[PBE+U] spinel cobalt chromite in Fd-3m, #227: formation energy = -2.13 eV/atom [experiment: formation enthalpy -1437.5 kJ/mol (298.15 K)]
[r2SCAN] Ti3MoAl8 in Imm2, +3% biaxial strain in the (001) plane, other dimensions held: density of states within about 0.4 eV of the Fermi level = 0.556 states/eV per atom, energy relative to the unstrained cell = 23.13 meV/atom, mean in-plane stress, positive in tension = 7.665 GPa
[PBEsol] Al1 Ga2 N4 Y1 in I-4, #82, +1.6% strain applied along the [001] axis: volume = 12.6 Å³/atom
[PBEsol] Al1 Hf2 Li1 O6 in P4/mmm, #123: formation energy = -2.59 eV/atom
[PBE] Ba2Ni5Ga4 in Cmce: volume = 18.4 Å³/atom
[PBEsol] SrB6 (strontium hexaboride) in Pm-3m, #221, -2.4% [110] uniaxial strain, lateral dimensions fixed: mean distance to the nearest neighbour = 1.865 Å, shortest distance from B to its first shell of neighbours = 1.667 Å, longest distance from B to its first shell of neighbours = 1.747 Å
[PBEsol] Fe (iron) in Im-3m, #229, ferromagnetic (110) sheets with alternating magnetization: magnetic moment = 0.00 μB/atom [experiment: Fe (bcc, Im-3m): saturation moment per atom 2.219 μB]
[HSE06@PBE] Cs1 H6 K1 O6 Sn1 in R3, #146, biaxial ε∥ = +3%, (0001) plane: computed smallest direct gap = 5.467 eV
[HSE06@PBE] Ge2 O8 Si1 Sn1 in P2/m, #10: computed smallest direct gap = 3.594 eV
[PBEsol] Cu2ClBr in Amm2: formation energy = -0.22 eV/atom
[LDA] Cu1 Nb1 O3 in R-3c, #167, -3.6% [1-100] uniaxial strain, lateral dimensions fixed (remark: doubtful): electron effective mass = 0.48 m_e
[LDA] antifluorite magnesium silicide: computed smallest direct gap = 1.970 eV [experiment: smallest direct gap 2.17 eV (roughly, at 77 K, by reflectivity)]
[MACE-MPA-0 (machine-learned potential)] Cr1 N5 Nb4 in R-3m, #166: volume = 10.5 Å³/atom
[MACE-MPA-0 (machine-learned potential)] TaMo7N8 in P3m1: bulk modulus = 371 GPa
[PBE] HfZr4CN4 in R3m: lattice constant a = 3.262 Å, lattice constant c = 39.87 Å, density = 8.292 g/cm³, mean distance to the nearest neighbour = 2.285 Å, shortest distance from Hf to its first shell of neighbours = 2.260 Å, longest distance from Hf to its first shell of neighbours = 2.263 Å
[MACE-MPA-0 (machine-learned potential)] Al2 Ga1 In1 O6 in R3, #146: lowest optical phonon at the zone centre (negative if imaginary) = 149.6 cm⁻¹
[PET-OMat-S (machine-learned potential)] Nb1 O6 V1 W1 in Cm, #8 (remark: doubtful: it relaxed to a cell whose proportions differ from the given one's by over 8%; without LO-TO splitting): highest zone-center phonon = 730 cm-1
[spline MEAM (force field)] ω-titanium, +0.5% strain applied along the [11-20] axis: energy relative to the unstrained cell = 0.165 meV/atom, uniaxial stress, positive in tension = 0.621 GPa
[PBE] Al1 Li2 Ni1 O4 in C2/m, #12, biaxial ε∥ = -0.75%, (001) plane: magnetic moment = 0.12 μB/atom
[MACE-MPA-0+D3(BJ) (machine-learned potential)] LaYAl2O6 in P-3m1: bulk modulus = 154 GPa
[PET-OMat-S (machine-learned potential)] Fe3NiB2 in Fmm2: volume = 9.0 Å³/atom
[MACE-MPA-0 (machine-learned potential)] Hg1 S2 Sn1 in R-3m, #166: elastic constant C11 = 75.96 GPa, elastic constant C12 = 67.24 GPa, elastic constant C13 = 55.81 GPa, elastic constant C33 = 80.84 GPa, elastic constant C44 = -7.18 GPa
[PBE] Ag1 La2 Sb4 Zn1 in P-4m2, #115: density of states within about 0.2 eV of the Fermi level = 0.206 states/eV per atom
[PBE+D3(BJ)] Mo1 Re1 S2 Te2 in P-6m2, #187: formation energy = -0.36 eV/atom